## CuInCl4 (P2/m)
PBE+D3(BJ) results
lowest optical-branch frequency at the BZ center (negative for an imaginary mode): -32.98 cm-1

## FeSi-type RuSi (P213), +1.2% biaxial strain in the (001) plane
r2SCAN results
calculated minimum direct energy gap: 0.418 eV
measured: unstrained RuSi (P213): band gap 0.31 eV (activated resistivity)

## MoC (P4/nmm, no. 129), at 10 GPa
PET-MAD-S 1.6 (machine-learned potential) results
atomic volume: 10.0 A^3/atom

## HfSiC2 (P3m1, no. 156)
PBE results
lowest optical-branch frequency at the BZ center (negative for an imaginary mode): 31.85 cm-1

## Cd4PTe2Br (Pmm2, no. 25), +2.4% [100] uniaxial strain
PBE results
atomic volume: 34.3 A^3/atom

## Pb3ZrTi2O9 (Cm, no. 8)
LDA results
ΔH_f: -2.67 eV atom⁻¹

## ordered Sn0.25Si0.75O2 (C2/m, no. 12)
r2SCAN results
ρ: 5.216 g/cc
mean nearest-neighbor separation: 1.804 Å
cell parameter a: 8.560 Å
b: 5.666 Å
cell parameter along the c axis: 4.347 Å
β angle of the conventional unit cell: 91.71 deg

## hexagonal-diamond Ge (P6_3/mmc, no. 194), +2% [11-20] uniaxial strain
rev-vdW-DF2 results
remark: without LO-TO splitting
highest Γ-point phonon frequency: 267 cm-1
measured: unstrained Ge (4-layer polytype, P63/mmc): highest zone-centre phonon 299 cm⁻¹ (powder, Raman)

## Bi2Te2Se (R-3m, no. 166)
PBE+D3(BJ) results
remark: without LO-TO splitting
highest Γ-point phonon frequency: 150 cm-1
measured: highest zone-centre phonon 157.7 cm⁻¹ (8 K, Raman scattering)

## cubic LaCoO3 (Pm-3m), at 3 GPa
PBEsol results
net spin moment: 0.27 Bohr magnetons per atom
measured: LaCoO3 (phase not stated): saturation moment per atom 0.12 μB (10 K, tensile-strained epitaxial film on LSAT(110), magnetization curve)

## ordered Ba0.5Sr0.5TiO3 (Imm2, no. 44)
PBEsol results
calculated minimum direct energy gap: 2.156 eV
measured: Ba0.5Sr0.5TiO3 (alloy, Pm-3m): smallest direct gap 3.96 eV (film, optical transmittance)

## ordered InTe0.5Se0.25S0.25 (P3m1, no. 156)
HSE06@PBE results
calculated minimum direct energy gap: 0.278 eV